Compound	Symmetry	System	Theory	Remark	Result	lab value
ordered CuIn$_{0.5}$Ga$_{0.5}$O$_{2}$	P$\bar{3}$m1	-	DFT-r2SCAN	-	net magnetic moment μ 0.00 Bohr magnetons per atom	-
CuIn$_{2}$LiS$_{4}$	I$\bar{4}$	-	DFT-HSE06	-	calculated minimum direct energy gap 2.00 eV; calculated electronic band gap E$_{g}$ with SOC included 1.99 eV	-
La$_{2}$NiSn$_{4}$	Amm2	(100) slab, non-spin-polarized	DFT-r2SCAN	-	surface energy per unit area 0.90 J m⁻²	-
BNi$_{2}$O$_{5}$V	P2$_{1}$2$_{1}$2	-	r2SCAN+U	-	calculated minimum direct energy gap 1.45 eV	-
CoO$_{48}$W$_{7}$Y$_{16}$	P1	-	DFT-r2SCAN	-	bulk elastic modulus 147 GPa	-
Mg$_{2}$As$_{2}$O$_{7}$·2H$_{2}$O	P2$_{1}$/c	selenium at an interstitial site	DFT-r2SCAN	with the framework broken	E$_{b}$ of one added Se atom -2.82 eV	-
CuHg$_{2}$InSe$_{4}$	Cm	-	r2SCANh	-	mean atomic volume 26.8 Å³ per atom	-
GaN$_{4}$PZn$_{2}$	Pmn2$_{1}$	-	r2SCAN+rVV10	-	rigidity modulus 107 GPa; Young's modulus E 272 GPa	-
ilmenite-type magnesium metagermanate	-	-	DFT-r2SCAN	-	net magnetic moment μ 0.00 Bohr magnetons per atom	-
MgO2	Pa-3	-	DFT-r2SCAN	-	ion-clamped dielectric constant (r²SCAN) 2.85	-
BaGe3SiO9	P-6c2	-	DFT-r2SCAN	-	mean atomic volume 13.5 Å³ per atom	-
orthorhombic CaVO3	Pnma	(121) surface	DFT-r2SCAN	-	surface energy per unit area 1.07 J m⁻²	-
La3AlO6	Cmc21	-	G0W0@r2SCAN (with r2SCAN's spin-orbit coupling added)	-	calculated minimum direct band gap (G0W0+SOC) 7.00 eV; calculated E$_{g}$,dir − E$_{g}$ (G0W0+SOC) 0.12 eV	-
Ba$_{2}$O$_{6}$TaYb	Fm$\bar{3}$m	(110) slab	r2SCAN+rVV10	-	surface energy per unit area 1.67 J m⁻²	-
MnTa$_{2}$V$_{3}$	R$\bar{3}$m	(11$\bar{2}$3) slab, non-spin-polarized	DFT-r2SCAN	-	surface energy per unit area 3.31 J m⁻²	-
Ag$_{8}$Ge$_{3}$Hg$_{4}$S$_{8}$TaTe$_{8}$	C2	-	r2SCAN+rVV10	-	mean atomic volume 26.8 Å³ per atom	-
PdIn	Pm-3m	-	DFT-PBEsol	-	mean energy for a set of vacant lattice sites 0.38 eV	-
Ba$_{4}$Cu$_{2}$O$_{7}$	Cmmm	-	DFT-r2SCAN	-	E$_{f}$ -2.01 eV atom⁻¹	-
PdSeTl	Pnma	-	DFT-r2SCAN	-	E$_{f}$ -0.29 eV atom⁻¹	-
HfSi$_{6}$Ta$_{2}$	C222	-	DFT-r2SCAN	-	mean energy for a set of vacant lattice sites 2.61 eV	-
alpha-Fe2O3	R-3c	ion: Cu, by: interstitial, directions: 1	a learned potential (on structures that it relaxed and DFT didn't)	-	MLIP migration barrier of interstitial Cu along the lowest-energy path 1.739 eV	-
AlB2-type zirconium diboride	P6/mmm	non-spin-polarized	DFT-r2SCAN	-	mean atomic volume 10.3 Å³ per atom	ZrB2 (P6/mmm): volume 10.18 Å³/atom (diffraction)
TeF$_{4}$ (tellurium tetrafluoride)	P2$_{1}$2$_{1}$2$_{1}$	gap: HSE06	the Bethe-Salpeter equation (on r2SCAN's bands, from HSE06's gap)	-	first bright exciton energy (based on the HSE06 gap) 4.32 eV	-
o-lithium manganese(III) oxide	-	-	DFT-HSE06	-	mean atomic volume 9.2 Å³ per atom	volume 9.23 Å³/atom (diffraction)